Computed values

formula & symmetry & case & theory & remark & result & experimental value \\
\hline
C$_{12}$H$_{36}$Br$_2$P$_4$Tc & I$\bar{4}$2m & under 2 GPa pressure & rev-vdW-DF2 & - & density of states within about 0.4 eV of the Fermi level 0.061 states/eV per atom; spin polarisation near the Fermi level -66.56 %; largest spin moment on one atom 0.772 μB & - \\
NaBi$_2$TaO$_6$ & R3 & R3 configuration, 46% heteroatomic pairs & PBEsol & - & energy relative to the R3 order with 100% unlike pairs 38.79 meV/atom & - \\
SiSe$_2$ & P$\bar{3}$m1 & -1% uniaxial strain parallel to [11$\bar{2}$0] & MACE-MPA-0+D3(BJ) (machine-learned potential) & - & energy relative to the unstrained cell 0.861 meV/atom; uniaxial stress, positive in tension -1.345 GPa & - \\
AlAsO$_4$ & P1 & - & WC & doubtful & hole mass (harmonic mean over directions) 8.059 m_e & - \\
1T-HfS$_2$ & P$\bar{3}$m1 & - & QSGW & - & computed band gap 2.33 eV & band gap 1.7 eV \\
ScTlSe$_2$ & R$\bar{3}$m & - & r2SCAN & - & volume 26.2 Å³ per atom & - \\
Ir$_5$Pt$_3$Ni$_2$ & Cm & Cm configuration, 55% heteroatomic pairs & PET-OMat-S (machine-learned potential) & - & volume 14.2 Å³ per atom & - \\
UFeS3 & Cmcm, #63 & - & BEEF-vdW & - & density of states within about 0.2 eV of the Fermi level 1.038 states/eV per atom; spin polarisation near the Fermi level 94.16 %; largest spin moment on one atom 1.959 μB & - \\
WCu$_2$Al & P4/mmm & - & HSE06 & - & energy of formation 0.10 eV per atom & - \\
Ba2ScRuO6 & Fm-3m & - & HSE06 & not the ground state & density 6.415 g/cm³; mean distance to the nearest neighbour 2.151 Å; lattice constant a 8.118 Å; mean distance from the Ba site to its 12 nearest neighbours 2.871 Å & a = 8.121 Å (powder, combined neutron and synchrotron X-ray Rietveld refinement) \\
SrCaSnP2 & Cmc21 & - & PBEsol & doubtful: the gap is so narrow that the bands may be inverted & mean electron mass 0.46 electron masses & - \\
MgAg$_2$ZrSe$_4$ & I$\bar{4}$ & - & r2SCAN & - & energy of formation -0.92 eV per atom & - \\
IrCo$_5$Ag$_2$ & Amm2 & -0.5% uniaxial strain parallel to [001] & HSE06 & - & net moment 1.43 μB per atom & - \\
Pd4GeSi & P4/mmm & - & PET-OMat-S (machine-learned potential) & - & elastic constant C44 46.37 GPa; Poisson's ratio (Hill average) 0.368; longitudinal speed of sound in a polycrystal 4.664 km/s; transverse speed of sound in a polycrystal 2.132 km/s; elastic Debye temperature 282.1 K & - \\
NaMoW2Se3 & P21/m & - & SevenNet-0 (machine-learned potential) & - & shear modulus (Hill average) 13.72 GPa; Young's modulus (Hill average) 36.30 GPa; Poisson's ratio (Hill average) 0.323; longitudinal speed of sound in a polycrystal 2.564 km/s; transverse speed of sound in a polycrystal 1.312 km/s; elastic Debye temperature 157.3 K & - \\
KNiRhCl$_6$ & P312 & - & PET-OMat-S (machine-learned potential) & - & volume 26.3 Å³ per atom & - \\